DFT results

Crystal, Symmetry, Case, Functional, Remark, Result, experiment
Hf4TeS, "P-6m2, No. 187", "P-6m2 ordering, 50% unlike pairs", DFT (PBEsol), -, volume 20.9 Å³ per atom, -
YGe3O6H3, R3m, -, MACE-MPA-0 (machine-learned potential), without LO-TO splitting, top optical phonon 3640 cm⁻¹, -
BaNiIrSi2 (barium nickel iridium silicide), "I-4m2, No. 119", at the lattice parameters of BaPtIrSi2, DFT (PBEsol), -, density of states within about 0.2 eV of the Fermi level 0.605 states/eV per atom, -
Ba2RuFeO6 (barium ruthenium iron oxide), "Fm-3m, No. 225", -, DFT (r2SCAN), -, net moment 0.80 μB per atom, -
intermetallic MoCo4Ga3, "P4/mmm, No. 123", -, DFT (r2SCAN), -, density of states within about 0.2 eV of the Fermi level 0.591 states/eV per atom; shear modulus (Hill average) 102.5 GPa; Young's modulus (Hill average) 266.6 GPa; elastic constant C11 343.9 GPa; elastic constant C12 142.8 GPa; elastic constant C13 188.9 GPa, -
C18H10Cl2O2S2, "P-1, No. 2", 0.5 GPa, r²SCAN+D3(BJ), -, theoretical band gap 1.39 eV, "C18H10Cl2O2S2 (P-1) at ambient pressure: optical gap = 2.08 eV (295 K, optical spectroscopy)"
AlBPSb, "Pm, No. 6", -, N12, -, reflectance at 589 nm 38.43 %; refractive index at 589 nm 4.200; extinction coefficient at 589 nm 0.495; refractive index at 193 nm 1.284; extinction coefficient at 193 nm 2.765, -
intermetallic TiTcPtAl, "F-43m, No. 216", -, PET-OMat-S (machine-learned potential), -, shear modulus (Hill average) 104.2 GPa; Young's modulus (Hill average) 266.1 GPa; elastic constant C11 341.3 GPa; elastic constant C12 127.9 GPa; elastic constant C44 102.5 GPa; Poisson's ratio (Hill average) 0.277, -
ScMnSi (scandium manganese silicide), "Pnma, No. 62", -, PBEsol+DMFT, -, largest lasting moment of a d shell in the paramagnet 1.689 μB; largest instantaneous moment of a d shell 2.537 μB; mass enhancement of the quasiparticles 3.465, -
Cr2C (chromium carbide), "Fddd, No. 70", -4.5% biaxial strain parallel to (001), DFT (r2SCAN), -, volume 8.3 Å³ per atom, -
CsCl-type VRu, -, -1.2% uniaxial deformation along [111], CHGNet 0.3.0 (machine-learned potential), -, "energy relative to the unstrained cell 0.103 meV/atom; uniaxial stress, positive in tension -0.077 GPa", -
C26H17F2NO4, P-1, at 4 GPa, rVV10, -, longest distance from O to its first shell of neighbours 1.460 Å; change in volume -15.02 %, -
Cs2NiBrCl5, "I4mm, No. 107", +1.2% biaxial strain parallel to (001), hybrid DFT (HSE06), -, lattice constant a 7.555 Å; lattice constant c 10.16 Å; density 3.330 g/cm³; mean distance to the nearest neighbour 2.571 Å; shortest distance from Br to its first shell of neighbours 2.378 Å; longest distance from Br to its first shell of neighbours 2.378 Å, -
Rb2MgHgF6 (rubidium magnesium mercury fluoride), "Fm-3m, No. 225", -, HSE12, -, theoretical band gap 5.69 eV, -
LaCu5, F-43m, -, DFT (PBEsol), -, Poisson's ratio (Hill average) 0.371; longitudinal speed of sound in a polycrystal 4.290 km/s; transverse speed of sound in a polycrystal 1.946 km/s; elastic Debye temperature 266.0 K, "LaCu5 (Haucke compound, P6/mmm): Debye temperature = 258.9 K (polycrystal, calorimetric, low-temperature calorimetry)"
intermetallic TaCoIrNi, "Pmmm, No. 47", -, DFT (r2SCAN), -, net moment 0.22 μB per atom, -